At the PBE+D3 level, orthorhombic Cs2SnGeBr3Cl3 (#47) shows a V/N of 34.9 Å³ per atom.
Experiment gives bulk CuInSeS (alloy, I-42d) a band gap of 1.2 eV. At the r²SCAN level, the (010) monoclinic CuInSeS surface (#9) (8.0 Å film) shows a calculated lowest direct bandgap of 0.937 eV.
At the PBEsol level, Cd on the Ag site in tetragonal silver gallium disulfide (25% Cd) (remark: doubtful) shows a lattice constant c of 10.88 angstrom and a ΔV/V (per-atom volumes) of 3.407 %.
According to PBE, a neutral Te-on-Se antisite (3-fold site) in a sheet of GeSb2Se2Te2 (28-atom cell, from the pure elements) has a defect formation energy of 0.11 eV.
According to PBEsol, orthorhombic In2Al2PAs3 (#38) has a V/N of 24.7 Å³ per atom.
According to PBEsol, cubic Mn6Ni16P7 (#225) has an enthalpy of formation of -0.48 eV per atom.
At the rVV10 level, trigonal W2S3Se (#156) shows a lattice parameter a of 3.246 angstrom and a lattice constant c of 12.66 angstrom.
According to revPBE, the (100) tetragonal GeSiO4 surface (#113) (8.7 Å film) has an ionisation energy of 8.22 eV.
At the LDA level, rhombohedral MnNiS2 (#166) shows an enthalpy of formation of -0.40 eV per atom.
According to PBE, Nb on the Sc site in orthorhombic ScTa2V (#25) (1 in 8) (remark: doubtful) has a D(E) averaged from about 0.4 eV below to about 0.4 eV above E_F of 1.447 states/eV per atom and a M_tot per cell of 12.36 Bohr magnetons.
At the PBEsol level, rhombohedral MgZnSiGeO6 (#146) shows an enthalpy of mixing ΔH_mix from the R3 end members MgZnGe2O6 and MgZnSi2O6 of 5.119 meV/atom.
According to MS2, a (100) surface slab of CoNi3Si4 (about 8 Å thick (on the ordered crystal's own axes)) has a D(E) averaged from about 0.2 eV below to about 0.2 eV above E_F of 0.430 states/eV per atom.
At the PBEsol level, Si on the As site (next to 1 Ga and 3 In) in trigonal InGaAs2 (#156) (1 in 18) shows a lattice parameter a of 4.131 angstrom, a lattice constant c of 6.875 angstrom, a mean distance between the dopant and its 4 nearest neighbours of 2.503 angstrom and a ΔV/V (per-atom volumes) of -0.350 %.
As measured, SiO2 (amorphous) has a mean surface energy of 0.26 J/m² (296 K, total surface energy, anhydrous, heat of solution). At the MACE-MPA-0 (machine-learned potential) level, the (100) facet of monoclinic SiO2 (silicon(IV) oxide) (#4) (13.1 Å film) shows a surface energy γ of 1.69 J/m2.
According to HSE06@PBE, a (110) surface slab of KNaH2 (about 10 Å thick ({100} on the underlying cubic axes)) has a calculated lowest direct bandgap of 3.964 eV.
According to PBE, the (010) facet of orthorhombic HfZrO4 (hafnium zirconate) (#65) (10.4 Å film) has a conduction band minimum below the vacuum level of 4.17 eV.